Calculated properties

HSE06 hybrid DFT predicts that Co₃Ni₅ (space group P4/mmm) has a DOS within ~0.2 eV of EF of 0.328 states/eV per atom, a spin polarization near the Fermi level of -39.69 % and a maximum site-projected spin moment of 2.108 μ_B.
HSE06 hybrid DFT predicts that Ir₂Co₃PtAl₂ (space group Pmmm) (biaxially strained by +1% in the (001) plane, cell otherwise fixed) has a DOS within ~0.2 eV of EF of 0.255 states/eV per atom, a spin polarization near the Fermi level of -26.44 % and a maximum site-projected spin moment of 2.163 μ_B.
rev-vdW-DF2 predicts that delta′-niobium(III) nitride (space group P6₃/mmc) has a DOS within ~0.2 eV of EF of 0.204 states/eV per atom and an average band velocity magnitude at EF of 4.401 10⁵ m/s.
HSE06 hybrid DFT predicts that MgZrPd₂ (space group P4/mmm) has a DOS within ~0.2 eV of EF of 0.455 states/eV per atom, an average band velocity magnitude at EF of 6.165 10⁵ m/s and a total-energy difference E − E_Fm3̄m of 27.62 meV atom⁻¹.
rev-vdW-DF2 gives molybdenum(IV) sulfide (MoS₂) (space group R3̄m) a DOS within ~0.2 eV of EF of 0.402 states/eV per atom and an average band velocity magnitude at EF of 3.810 10⁵ m/s.
Experimentally, unstrained Fe3Si (Fm-3m) has an ordered moment of 1.2 μB (for Fe). DFT-LDA gives D03 triiron silicide (under uniaxial strain of +2.4% in the [001] direction) a DOS within ~0.2 eV of EF of 1.103 states/eV per atom, an average band velocity magnitude at EF of 1.679 10⁵ m/s, a spin polarization near the Fermi level of 35.68 % and a maximum site-projected spin moment of 2.335 μ_B.
PBEsol+SOC gives Co2NiIn3 (space group P4/mmm) a DOS within ~0.2 eV of EF of 0.562 states/eV per atom, a maximum site-projected spin moment of 0.583 μ_B and a maximum absolute m_orb over all atomic sites of 0.037 μ_B.
rMS-RPBEl predicts that Zr2Si (space group I4/mcm) has a DOS within ~0.2 eV of EF of 0.517 states/eV per atom.
Measurements on UIr2Si2 (P4/nmm) find an ordered moment of 0.1 μB (for U, neutron diffraction). r2SCAN meta-GGA predicts that UIr₂Si₂ (space group P4/nmm) (remark: not the ground state; doubtful: the cell isn't fully relaxed) has a DOS within ~0.2 eV of EF of 0.869 states/eV per atom, a spin polarization near the Fermi level of 57.19 % and a maximum site-projected spin moment of 2.264 μ_B.
HSEsol predicts that Ti4InN2S (space group P-6m2) (+1.2% biaxial strain in the (11-20) plane) has a DOS within ~0.2 eV of EF of 0.382 states/eV per atom, a strain energy of 4.596 meV atom⁻¹ and an avg. in-plane stress (+ = tension) of 4.632 GPa.
r2SCAN meta-GGA gives SrMgNi₂Si₂ (space group P3̄m1) a DOS within ~0.2 eV of EF of 0.428 states/eV per atom.
HISS+SOC gives ordered LaCuAl₀.₅Ga₂.₅ (space group Amm2) (under uniaxial strain of +2.4% in the [001] direction) a DOS within ~0.2 eV of EF of 0.259 states/eV per atom.
BEEF-vdW gives Sc₅Bi₄Te (space group I4/mmm) a DOS within ~0.2 eV of EF of 0.352 states/eV per atom.
HSE03 gives Pt7Sn (space group Fm-3m) a DOS within ~0.2 eV of EF of 0.914 states/eV per atom.
GGA-PBEsol predicts that Lu₃O (space group P6₃/mcm) (-1.6% (101̄0) biaxial strain) has a DOS within ~0.2 eV of EF of 0.931 states/eV per atom, a strain energy of 5.064 meV atom⁻¹ and an avg. in-plane stress (+ = tension) of -2.481 GPa.
GGA-PBEsol predicts that La2Au6Al (space group P-3m1) (-0.8% uniaxial strain along [0001]) has a DOS within ~0.2 eV of EF of 0.437 states/eV per atom, a strain energy of 0.194 meV atom⁻¹ and a uniaxial stress σ (positive in tension) of -0.489 GPa.
OFR2 gives Sc₅SnSe₄ (space group I4/m) a DOS within ~0.2 eV of EF of 0.520 states/eV per atom.
GGA-PBEsol gives Cu6AlGe (space group P4/mmm) a DOS within ~0.2 eV of EF of 0.295 states/eV per atom, a VRH shear modulus G of 56.07 GPa, an E_VRH of 149.7 GPa, an elastic stiffness coefficient c11 of 190.1 GPa, an elastic stiffness coefficient c12 of 133.8 GPa and an elastic stiffness coefficient c13 of 130.0 GPa.
WC predicts that columbium (Nb) (space group Im3̄m) (under uniaxial strain of -1% in the [001] direction) has a DOS within ~0.2 eV of EF of 1.572 states/eV per atom and an average band velocity magnitude at EF of 5.446 10⁵ m/s.
r2SCAN meta-GGA gives Pd3Zn2In (space group P4/mmm) (-3.6% uniaxial strain along [100]) a DOS within ~0.2 eV of EF of 0.286 states/eV per atom, a strain energy of 1.242 meV atom⁻¹ and a uniaxial stress σ (positive in tension) of -1.701 GPa.
SCAN predicts that SrAuNiBiSb (space group P4/nmm) has a DOS within ~0.2 eV of EF of 0.356 states/eV per atom.
r2SCAN meta-GGA predicts that Hf3Ru4Zn (space group R-3m) (+3% biaxial strain in the (0001) plane, other dimensions held) has a DOS within ~0.2 eV of EF of 0.491 states/eV per atom and an avg. in-plane stress (+ = tension) of 12.09 GPa.
HSE06 hybrid DFT gives HfVMoGa₄ (space group I4̄m2) a DOS within ~0.2 eV of EF of 0.397 states/eV per atom.
r2SCAN meta-GGA predicts that dichromium carbide (Cr₂C) (space group Pnnm) has a DOS within ~0.2 eV of EF of 0.882 states/eV per atom.